Calculated properties

Crystal; Space group; System; Theory; Theoretical electronic band gap [eV]; lab value
K3(CO3)F; R-3c, rhombohedral; -; DD-r2SCANH; 8.8; -
Rb2TcI6; Fm-3m, cubic; -; r2SCAN+rVV10; 1.0; -
LiTl2CuTe2; Pmn21, orthorhombic; -; r2SCAN+rVV10; 0.8; -
Rb2SbBrCl4; C2, monoclinic; -; HSE06; 2.1; -
lithium orthozirconate; Cmcm, orthorhombic; -; HSE06; 6.1; -
yttrium oxide bromide; P4/nmm, tetragonal; -; HSE06; 5.8; -
PaMoBe4; P-6m2, hexagonal; -; rev-vdW-DF2; 0.0; -
CsLuBiF7; Imma, orthorhombic; -; r2SCAN; 5.5; -
thallium monoselenide; P63/mmc, hexagonal; -; r2SCAN+rVV10; 0.0; TlSe (tetragonal, I4/mcm): band gap = 0.73 eV (single crystal, indirect, optical absorption)
K2PbMnS4; I222, orthorhombic; -; r2SCAN; 0.2; -
LaMn2N2; I4/mmm; -; r2SCAN; 0.0; -
La2Co15Ni2; R-3m, rhombohedral; -; r2SCAN; 0.0; -
TiAlGe; Cmcm, orthorhombic; spin-paired calculation; r2SCAN; 0.0; -
Li5CuSe3; Imm2, orthorhombic; -; r2SCANh; 3.1; -
MgZnOS; P63mc, hexagonal; -; r2SCANh; 2.7; -
CuAlSnS4; I-4, tetragonal; -; HSE06; 2.3; -
MgAlPS; Pca21, orthorhombic; -; HSE06; 3.6; -
LiYSe2; R-3m; -; r2SCANh; 2.5; -
Pb2YF7; C2/c; -; r2SCANh; 5.8; -
cubic CsSrCl3; Pm-3m; -; PBE0; 7.0; -
CsAu2I3; Cmcm; -; HSE06; 2.6; -
LiVF3; P6322; -; r2SCAN+U; 3.7; -
K2PdBrF3; Pma2, orthorhombic; -; HSE06; 3.3; -
Cu2WO4; P4/nbm, tetragonal; -; r2SCAN; 1.5; Cu2WO4 (P1): band gap = 1.97 eV (powder, diffuse reflectance)
In3Hf4Ta3O20; P21, monoclinic; -; r2SCANh; 4.5; -
RbSc2Cl2F5; I4/mmm, tetragonal; -; HSE06; 5.1; -
Ca3HfTe2Br6; R-3m, rhombohedral; -; HSE06; 0.7; -
caesium platinide; P63/mmc, hexagonal; -; r2SCAN; 2.0; -
Cs2BaSnTe4; I-42m; -; r2SCAN+rVV10; 1.5; -
CoPd2Se2; Ibam, orthorhombic; -; r2SCAN; 0.0; -
Pb5Ti2O9; Imm2, orthorhombic; -; r2SCAN+rVV10; 2.2; -
Fe2CrO3F3; P-1, triclinic; -; r2SCAN+U; 1.9; -